First-principles data

formula & symmetry & functional & computed minimum vertical gap between the valence and conduction bands [eV] & observed \\
\hline
Na5B3O6(C2O4) & P-1 & HSE06 hybrid DFT & 5.56 & - \\
Li5Fe3Si2O10 & P1 & r2SCAN+U & 1.14 & - \\
PbBiVO5 & P-1 & HSE06 hybrid DFT & 4.06 & - \\
B7O9F3 & R3 & DFT (PBE) & 6.65 & - \\
Ag2BeSiO4 & I-4 & HSE06 hybrid DFT & 3.08 & - \\
CaMn2Bi2 & P21/m & r2SCAN meta-GGA & 0.31 & - \\
CaMoO4 & P4/nbm & r2SCAN meta-GGA & 3.32 & CaMoO4 (tetragonal scheelite, I41/a): band gap = 3.79 eV (powder, UV-vis diffuse reflectance) \\
LiSb3O8 & P2 & DFT-LDA & 1.64 & - \\